Simulation summary

GW (G0W0 from PBE) predicts that HfSi5C6 (R3) (+3% biaxial strain in the (0001) plane) has a calculated band-gap energy of 1.94 eV.
r2SCAN gives PtAlO4 (Cmmm) a calculated band-gap energy of 0.00 eV.
SG4 predicts that zinc telluride has a calculated band-gap energy of 1.30 eV. Experimentally, it has a band gap of 2.26 eV (cubic, 300 K).
TASK predicts that iodine(III) chloride (P-1) (at 6 GPa) has a calculated band-gap energy of 2.08 eV.
HSE06 predicts that Sc2HfCdC (P4/mmm) has a calculated band-gap energy of 0.00 eV.
HSE06 gives TaV2MoS6 (R3) (at 5 GPa) a calculated band-gap energy of 0.00 eV.
optPBE-vdW predicts that ordered Mg0.5Zn0.5O (Pmn21) (-0.8% biaxial strain in the (001) plane) has a calculated band-gap energy of 1.84 eV. When Mg0.5Zn0.5O (alloy) is measured, the band gap is 4.5 eV (film).
r2SCAN gives In7P2As3Sb2 (R3m) (-2.25% uniaxial strain along [1-100], other dimensions held) a calculated band-gap energy of 0.00 eV.
r2SCAN+D4 gives calcium difluoride (Pnnm) a calculated band-gap energy of 7.62 eV. When CaF2 (Fm-3m) is measured, the band gap is 12.0 eV (approximate value).
PBEsol gives Ta3AlC2 MAX phase (at 4 GPa) a calculated band-gap energy of 0.00 eV.
HSE06 predicts that Ba3Lu4O9 (R32) has a calculated band-gap energy of 4.70 eV. Experimentally, Ba3Lu4O9 (R3) has a band gap of 5.64 eV (powder, diffuse reflectance).
HSE12 gives cubic perovskite barium tin oxide a calculated band-gap energy of 3.22 eV. Experiment gives it a band gap of 3.1 eV (perovskite).